Simulation summary

[DFT (PBEsol)] PbZn4S3Se2 in R3m: mean atomic volume = 23 Å³ per atom
[hybrid DFT (HSE06)] CrCdO₆I in P3̄1m, trigonal (remark: doubtful): magnetization M = 0.1 μ_B/atom
[DFT-LDA] SrHfS₃ in I4/mcm, tetragonal: theoretical Eg = 0.9 eV
[B1WC] hexagonal ZnIn₂S₄ in P3̄m1, trigonal: theoretical Eg = 1.3 eV [experiment: ZnIn2S4 (hexagonal layered, P63mc): band gap = 2.29 eV (powder, UV-Vis diffuse reflectance)]
[hybrid DFT (HSE06)] Zr₂Ni₁₂Si₇ in P3̄, trigonal, -3.6% equibiaxial strain in (112̄0), other strain components zero: theoretical Eg = 0.0 eV
[MACE-MPA-0 (machine-learned potential)] Fe₂Pd₃Ni₃ in Pmmm, orthorhombic, -1% biaxial strain parallel to (001): E(ε) − E(0) = 1.866 meV/atom, mean in-plane normal stress in the tension-positive convention = -2.346 GPa
[PET-MAD-S 1.6 (machine-learned potential)] C₃Ge₁₂Si in R3m, rhombohedral (remark: without LO-TO splitting): ω_max(Γ) = 689 cm-1
[SevenNet-l3i5 (machine-learned potential)] InBi in C2/m: mean atomic volume = 31 Å³ per atom [experiment: InBi (P4/nmm): volume = 29.88 Å³/atom (diffraction)]
[MACE-MPA-0 (machine-learned potential)] Mg2Hg3Se4Te in Imm2: lowest zone-centre optic mode frequency (negative when imaginary) = 16.13 cm-1
[PBEsol+D3(BJ)] δ-AuSn in P6₃/mmc, hexagonal, +2% biaxial strain parallel to (0001): mean atomic volume = 22 Å³ per atom [experiment: unstrained AuSn (P63/mmc): volume = 22.35 Å³/atom (diffraction)]
[DFT (r2SCAN)] TiPdS₂ in P6̄m2, hexagonal: θD^el = 330.7 K
[rVV10] GeTe₅ in Cmcm, orthorhombic (remark: without LO-TO splitting): ω_max(Γ) = 143 cm-1
[DFT (PBEsol)] CsLiSe in Cmcm: heat of formation = -1.0 eV/atom
[rSCAN] Ru₁₂Al₂Ga in I4/m, tetragonal: DOS near EF (about ±0.4 eV) = 1.141 states/eV per atom
[DFT (r2SCAN)] Ba4ZrSn2RuO12 in R-3m (remark: doubtful): effective mass of electrons = 4.80 m_0
[r²SCAN+rVV10] C6H10F6N2Si in P2/c, at 8 GPa: directionally averaged hole effective mass (harmonic mean) = 3.185 m_0
[SOGGA] Si₅Ge₃C₂ in Cm, monoclinic, under 6 GPa pressure: DOS near EF (about ±0.2 eV) = 0.081 states/eV per atom
[DFT (PBEsol)] ZrPtSi in Pnma, orthorhombic, +3.6% strain along the [100] axis, no transverse cell relaxation: E(ε) − E(0) = 18.66 meV/atom, axial stress under uniaxial loading (tensile positive) = 9.875 GPa
[hybrid DFT (HSE06)] Pt₃IrGe₄ in C2/m, monoclinic: DOS near EF (about ±0.2 eV) = 0.260 states/eV per atom
[SCAN+rVV10] Na₃Ba₃Sb₂Bi in P6̄2m, hexagonal: theoretical Eg = 1.0 eV
[SOGGA] Pt₄CuZn₃ in I4/mmm, tetragonal, -3% biaxial strain parallel to (110): DOS near EF (about ±0.2 eV) = 0.275 states/eV per atom
[LAK] V₇Si in I4/mmm, tetragonal: mean atomic volume = 14 Å³ per atom
[r²SCAN+D3(BJ)] Mg8SeTe7 in Fmm2, -0.75% biaxial strain in the (100) plane: effective mass of electrons = 0.23 m_0
[DFT (PBEsol)] KLiWO₄ in I4̄, tetragonal: static εr = 5